DFT results

- HfNi2Sn2Zr (R3m), uniaxial [0001] strain of +2%: GGA-PBE atomic volume 19.4 Å3/atom
- O6Si2Ti (C2): rigid-ion Morse (force field) atomic volume 14.4 Å3/atom
- GeSi7C8 (R3m), +1.6% biaxial strain in the (0001) plane: PET-OMat-S (machine-learned potential) atomic volume 11.0 Å3/atom
- Ge3O8Si (C2/m), uniaxial [001] strain of -0.8%: rev-vdW-DF2 atomic volume 9.1 Å3/atom
- MgPb3 (P-6m2): RPBE atomic volume 31.6 Å3/atom
- vacancy-ordered double perovskite cesium hexaiodotellurate(IV): GGA-PBEsol atomic volume 43.5 Å3/atom
- FeMo2 (P-3m1), ordered P-3m1 structure with 50% unlike-atom pairs: EAM (force field) atomic volume 14.4 Å3/atom
- B5N6Sc (R32): PBE+D3(BJ) atomic volume 9.5 Å3/atom
- Al2BGaN4 (Pm): GGA-PBE atomic volume 9.7 Å3/atom
- anti-ReO3 tricopper nitride, uniaxial [001] strain of -2.4%: PET-MAD-S 1.6 (machine-learned potential) atomic volume 13.2 Å3/atom [measured: unstrained Cu3N (Pm-3m): volume 13.87 Å³/atom (diffraction)]
- HfZr2O6 (I4/mmm), at 6 GPa: GGA-PBE atomic volume 10.8 Å3/atom
- AgAuO (P4/mmm), at 2.5 GPa: revPBE+D3(BJ) atomic volume 15.5 Å3/atom